Computed values

r2SCAN gives the (001) Hf₄NbN₅ surface (I4/m) (6.7 Å thick film) an E_surf of 1.62 J m-2.

PBEsol gives LaY₅Sb₃As₃ (Cm) an electronic density of states near the Fermi level (within about 0.4 eV) of 0.171 states/eV per atom and an energy relative to the composition-weighted average of LaY₅Sb₆ and LaY₅As₆ in their C2/m forms of 26.99 meV atom⁻¹.

r2SCAN gives Sn₂Si₅CGe₆ (P1) a unit cell dimension a of 5.550 angstrom, a lattice parameter b of 6.730 angstrom and a length of lattice vector c of 8.775 angstrom.

HSE06 predicts that ordered PbSe₀.₅Te₀.₅ (Imma) has a calculated largest Eg near the Fermi energy of 0.594 eV and a calculated HOMO-LUMO gap of 0.594 eV. When PbSe0.5Te0.5 (alloy, Fm-3m) is measured, the band gap is 0.3 eV (300 K, optical gap).

HSE06 predicts that a P-for-Se substitution (PSe) (site 3 of 4) in MgCd₅Se₄Te₂ (P3m1) (1/12 substitution) has a calculated largest Eg near the Fermi energy of 1.313 eV and a calculated HOMO-LUMO gap of 0.000 eV.

r2SCAN predicts that the (11-20) surface of Au2Sb (P63/mmc) (10.4 Å film) has a mean nearest-neighbor separation of 2.729 angstrom, an extent of the slab's atomic coordinates along the surface normal of 8.611 angstrom and a minimum atomic pair distance r_min of 2.688 angstrom.

r2SCAN gives a Na-for-Sn substitution (NaSn) in SnS₂ (I4₁/amd) (1/8 substitution) a unit cell dimension a of 7.375 angstrom, a length of lattice vector c of 10.95 angstrom, an avg. dopant–NN distance (6 neighbors) of 3.018 angstrom and a volumetric strain based on volume per atom of 4.447 %.

r2SCAN predicts that Se substituting for V in CaV2O6 (C2/m) (1 in 6) has a net μ_spin per cell of 1 Bohr magnetons and a largest on-site spin moment of 0.185 Bohr magnetons.

PET-OMat-S (machine-learned potential) predicts that an Al-for-Ge substitution (AlGe) (site 1 of 3) in La₂Ni₃MnGe₄ (P4̄m2) (1/16 substitution) has an energy of substitution of 0.04 eV.

HSE12s predicts that Ti₇VC₄ (R3m) has an electronic density of states near the Fermi level (within about 0.4 eV) of 0.428 states/eV per atom.

r2SCAN predicts that the neutral H vacancy (VH) in Cs₂PdH₂ (I4/mmm) (25-atom simulation cell) has an average outward movement of the atoms coordinating the defect site of 0.032 angstrom and a largest displacement of a host atom of 0.045 angstrom.

vdW-DF3-opt2 predicts that the (110) V₂MoPd surface (P4/mmm) (6.5 Å thick film) has a work function φ of 4.88 eV.

MACE-MPA-0 (machine-learned potential) predicts that ordered Hf₀.₅Ti₀.₅Au (C2/m) has a bulk modulus B0 of 125 GPa.

LDA gives HfTiV₂O₈ (Pm) an electronic density of states near the Fermi level (within about 0.4 eV) of 0.262 states/eV per atom, a spin polarisation in the vicinity of the Fermi level of 64.79 % and a largest on-site spin moment of 0.978 Bohr magnetons.

PBEsol gives Cs2Rb2KNaAs2 (P3m1) a V/N of 39.1 Å³/atom.

HSE06 predicts that the (010) surface of Ta2W2C3Si (C2/m) (6.1 Å film) has a work function φ of 4.64 eV.